First-principles data

According to WC, the (100) surface of GeHfO4 (space group Cmmm) (6.6 Å thick film) has an electron affinity (EA) of 6.6 eV.
According to DFT (PBE), the (11-20) surface of ZnLa2P2Te (space group P-6m2) (6.9 Å film) has an electron affinity (EA) of 3.3 eV.
At the DFT (PBEsol) level, the (11-20) surface of In5N2As3 (space group R3m) (5.9 Å thick film) shows an electron affinity (EA) of 4.5 eV.
According to PBE0@PBE, a 2D sheet of indium gallium telluride InGa5Te6 (space group Cm) (1-layer) has an electron affinity (EA) of 3.2 eV.
According to HSE06@PBE, the (100) surface of rubidium gold iodide RbAuI3 (space group C2/m) (17.6 Å thick film) has an electron affinity (EA) of 4.4 eV.
According to PW91, the (11-20) surface of YSeH (space group P-6m2) (9.5 Å thick film) has an electron affinity (EA) of 3.2 eV.
According to DFT (PBE), a 2D sheet of In3TeSeS (remark: doubtful) has an electron affinity (EA) of 4.4 eV.
According to r2SCAN meta-GGA, Sb_{Cd} in a sheet of cadmium chloride (x_Sb = 25%) has an electron affinity (EA) of 4.3 eV.
According to HSE06@PBE, a 2D sheet of magnesium tin oxide MgSn5O6 (space group Pmm2) (1-layer) (remark: doubtful) has an electron affinity (EA) of 2.5 eV.
According to PBE+D3(BJ), a sheet of HfPtS4 (space group P2/m) (1 layer) (remark: doubtful: the cell's symmetry or starting geometry may have kept it from a lower structure) has an electron affinity (EA) of 5.2 eV.
At the HSE06@PBE level, the (10-10) surface of Al6SbAs5 (space group P31m) (18.3 Å thick film) shows an electron affinity (EA) of 3.6 eV.
According to HSEsol, the (11-20) surface of Pb5S3SeTe (space group R3m) (8.6 Å thick film) has an electron affinity (EA) of 3.3 eV.
At the DFT (PBE) level, the (110) surface of zinc-blende cadmium telluride (space group F-43m) (9.4 Å thick film) shows an electron affinity (EA) of 3.9 eV. In experiments on CdTe (F-43m), the electron affinity is 4.28 eV (p-type).
At the HSE06@PBE level, the (010) surface of monoclinic ZrO2 (space group P21/c) (10.4 Å film) shows an electron affinity (EA) of 1.3 eV. In the lab, ZrO2 (phase not stated) shows an electron affinity of 2.07 eV.
At the rVV10 level, a 2D sheet of tin lead oxide SnPb3O4 (space group I4mm) (layer count 3) (remark: doubtful) shows an electron affinity (EA) of 2.3 eV.
At the HSE06@PBE level, the (100) surface of wurtzite-derived zinc silicon nitride (10.5 Å thick film) shows an electron affinity (EA) of 3.1 eV.
At the DFT (PBE) level, the (100) surface of SiGe (space group Pmma) (4.0 Å film with H-terminated surfaces) shows an electron affinity (EA) of 2.9 eV.
At the DFT (PBE) level, the (100) surface of tetragonal hafnium oxide (9.0 Å thick film) shows an electron affinity (EA) of 1.9 eV. Experiment gives HfO2 (phase not stated) an electron affinity of 2.5 eV.
According to DFT-LDA, a 2D sheet of titanium tin sulfide TiSn2S6 (space group C2/m) (layer count 2) has an electron affinity (EA) of 6.2 eV.
According to RPBE+D3, a sheet of InGa3Se4 (space group Cm) (2 layers) (remark: doubtful) has an electron affinity (EA) of 4.0 eV.
According to rVV10, a 2D sheet of zinc cadmium selenide ZnCd3Se4 (space group I-42m) (layer count 5) has an electron affinity (EA) of 5.0 eV.
At the PBEsol+D3(BJ) level, the (11-20) surface of cadmium zinc sulfide CdZnS2 (space group P3m1) (7.9 Å thick film) shows an electron affinity (EA) of 3.9 eV.
According to HSEsol, the (11-20) surface of scandium zinc aluminum oxide ScZnAlO4 (space group R3m) (6.5 Å thick film) has an electron affinity (EA) of 2.4 eV.
According to revPBE, the (100) surface of monoclinic gallium oxide (11.9 Å thick film) has an electron affinity (EA) of 4.6 eV. When the (100) surface of Ga2O3 (C2/m) is measured, the electron affinity is 4 eV (single crystal, (100) face, photoemission spectroscopy).